formula  symmetry  system  method  calculated bandgap [eV]  experiment
GeSe2  I-42d  -  HSE06@PBE  2.43  GeSe2 (amorphous): optical gap = 2.2 eV (optical absorption)
Lu2Y2S3O3  C2  -  mBJ  4.09  -
zincblende GaP  F-43m  (110) facet, 7.8 Å film  HSE06@PBE  1.97  GaP (F-43m): band gap = 2.24 eV (p-type)
ordered Hf0.5Zr0.5N  P-6m2  (11-20) facet, 6.3 Å film  revPBE  0.00  -
TiSTe  P3m1  two-dimensional (2D) nanosheet, 2 layers  LDA  0.00  -
NaCl-type CaTe  -  (110) facet, 20.0 Å film  revPBE  1.33  bulk CaTe (Fm-3m): optical gap = 4.1 eV
Mg2HgZn2Te5  R3m  (11-20) surface, 9.1 Å film  RPBE  1.85  -
2H-WTe2  -  two-dimensional (2D) nanosheet, 4 layers  HSE06@PBE  1.30  WTe2 (6-layer polytype, Pmn21): band gap = 0.03 eV (film, doped, 2 layers, 10 K, ARPES)
HfO2  -  (001) film, about 10 Å thick, with S for the outermost O  r²SCAN  3.12  -
SbAs  R3m  -  r2SCAN+D4  0.00  band gap = 0 eV (metallic, no gap)
α-PtTi  -  (001) facet, 4.8 Å film  PW91  0.00  -
Al4As3Sb  R3m  (11-20) surface, 10.4 Å film  HSE  1.17  -
ThPt3  P63/mmc  -  LDA  0.00  -
NbNO  I41md  (110) surface, 8.4 Å film  GGA-PBE  1.74  NbNO (P21/c): optical gap = 2.1 eV (at an unstated temperature, on a film)
MgZnSe2  -  (11-20) film, about 8 Å thick ({110} on the underlying cubic axes), with Te for the outermost Se  HSE  3.18  -
InYSi2O7  C2  -  GGA-PBE  3.72  -
CdMgTe2  P3m1  -  GGA-PBE  1.24  -
NbTaLi2O6  R-3  -  HSE06@PBE  4.73  -
ordered Sc0.5In0.5N  Pmmn  (010) facet, 9.1 Å film  LDA  1.39  -
ZrS2  Pca2_1  -  HSE  1.78  ZrS2 (1T, P-3m1): band gap = 1.7 eV
TaW  Cmmm  (100) surface, 6.4 Å film  GGA-PBEsol  0.00  -
Zn12SeSTe10  P1  -  HSE06@PBE  2.01  -
ordered Si0.5Sn0.5  P6_3/mmc  (0001) facet, 20.7 Å film, hydrogen-capped  GGA-PBEsol  0.36  -
ordered Bi2S0.5Se2.5  C2/m  two-dimensional (2D) nanosheet, 1 layer  LDA  0.78  -